compound & space group & system & observed & functional & remark & result \\
\hline
ZnCN2 & R-3m & - & ZnCN2 (I-42d): band gap = 4.32 eV (indirect gap) & HSE06 & - & computed VBM–CBM gap 3.41 eV \\
ordered CaSe0.25Te0.75 & Cmmm & +1.5% [010] uniaxial strain & - & r2SCAN & - & first-shell Te bond distance (max.) 3.252 Å; mean lateral strain ε_lat -0.213 % \\
MgSc2Pd3 & P4/mmm & - & - & PET-OMat-S (machine-learned potential) & without LO-TO splitting & highest Γ-point phonon frequency 265 cm⁻¹ \\
Cs2SeF2Br3Cl & Fmm2 & - & - & r²SCAN+D3(BJ)-ATM & - & relative permittivity εr (electronic contribution, averaged over directions) 3.300; direction-averaged n(0) 1.817 \\
2H-WS2 & P6_3/mmc & -1% [1-100] uniaxial strain & WS2 (P63/mmc): smallest direct gap = 1.97 eV (roughly, as the A exciton's energy, at an unstated temperature, by spectroscopic ellipsometry, on exfoliated multilayer flakes) & HSE06+D3(BJ) & - & computed lowest direct bandgap 2.310 eV \\
KRb2Sc3Te6 & Cm & - & - & WC & doubtful & hole conductivity effective mass (directional harmonic mean) 0.328 m₀ \\
TlSe-type In0.5Ga0.5Te & - & at a pressure of 2 GPa & - & HSE06 & - & mean atomic volume 28.4 Å3/atom \\
NaLiS & F-43m & - & - & MGGAC & doubtful & hole conductivity effective mass (directional harmonic mean) 1.061 m₀ \\
Ca3Al2Se6 & R3 & - & - & HSE06 & - & calculated density 3.371 g/cc; nearest-neighbor distance averaged over all atoms 2.505 Å; unit cell dimension a 7.404 Å; length of lattice vector c 20.17 Å; average bond length from Ca to its 4 closest atoms 2.832 Å \\
IrTeBr & P3m1 & - & - & rev-vdW-DF2 & - & wavenumber of the lowest-lying optical phonon at the Brillouin zone centre (negative if imaginary) 114.8 cm⁻¹; average lattice thermal conductivity at 300 K 12.43 W m-1 K-1; lattice thermal conductivity perpendicular to the c axis at 300 K 17.83 W m-1 K-1; c-axis lattice thermal conductivity at 300 K 1.619 W m-1 K-1; average lattice thermal conductivity of the isotopically pure crystal at 300 K 12.59 W m-1 K-1 \\
KInS2 & I-4m2 & - & KInS2 (C2/c): volume = 27.91 Å³/atom (diffraction) & r2SCAN & - & mean atomic volume 26.1 Å3/atom \\
TiSe & P6_3/mmc & - & - & PBEsol+D3(BJ) & - & wavenumber of the lowest-lying optical phonon at the Brillouin zone centre (negative if imaginary) 185.1 cm⁻¹ \\
MgHg2S3 & Imm2 & - & - & r2SCAN & without LO-TO splitting & highest Γ-point phonon frequency 346 cm⁻¹ \\
TaRuP & F-43m & - & - & HSE03 & - & computed VBM–CBM gap 1.08 eV \\
CsCd2BO3BrCl & R3 & - & - & r2SCAN & - & formation enthalpy -1.85 eV/atom \\
CaGa2Se2Te2 & Cccm & - & - & PBEsol & doubtful: two programs disagree under PBEsol & hole conductivity effective mass (directional harmonic mean) 0.500 m₀ \\
Rb2NaLiBr4 & P4mm & - & - & HSE06 & - & calculated density 3.112 g/cc; nearest-neighbor distance averaged over all atoms 2.857 Å; unit cell dimension a 5.211 Å; length of lattice vector c 10.23 Å; average bond length from Li to its 5 closest atoms 2.665 Å; average bond length from Na to its 5 closest atoms 2.825 Å \\
Cd3Hg3S4Te2 & P3m1 & - & - & PET-OMat-S (machine-learned potential) & - & average lattice thermal conductivity at 300 K 0.831 W m-1 K-1; lattice thermal conductivity perpendicular to the c axis at 300 K 0.943 W m-1 K-1; c-axis lattice thermal conductivity at 300 K 0.605 W m-1 K-1; average lattice thermal conductivity of the isotopically pure crystal at 300 K 0.837 W m-1 K-1 \\
MgZr6Al & P4/mmm & - & - & PBEsol & - & density of electronic states g(E) within roughly 0.2 eV on either side of the Fermi level 0.839 states/eV per atom; modulus of rigidity (Hill average) 51.90 GPa; Hill Young's modulus EH 131.8 GPa; elastic tensor component C11 142.6 GPa; elastic tensor component C12 71.19 GPa; elastic tensor component C13 72.42 GPa \\
WRe3S6Te2 & P3m1 & - & - & MS0 & - & net magnetic moment μ 0.07 μ_B/atom \\
SrLuAuSTe2 & Cmcm & - & - & PBEsol & - & K0 53 GPa \\
Hf2Ti2In & Immm & - & - & r2SCAN & - & unit cell dimension a 3.228 Å; b lattice parameter 3.901 Å; length of lattice vector c 15.95 Å; calculated density 9.385 g/cc; nearest-neighbor distance averaged over all atoms 2.908 Å; average bond length from Ti to its 12 closest atoms 3.013 Å \\
Pt3PdSi2 & C222 & - & - & LDA (VWN) & - & density of electronic states g(E) within roughly 0.2 eV on either side of the Fermi level 0.303 states/eV per atom \\
CsLiMnTe2 & I-4m2 & (001) plane strained biaxially by +1.6%, remaining dimensions unchanged & - & LAK & not the ground state & net magnetic moment μ 1.00 μ_B/atom \\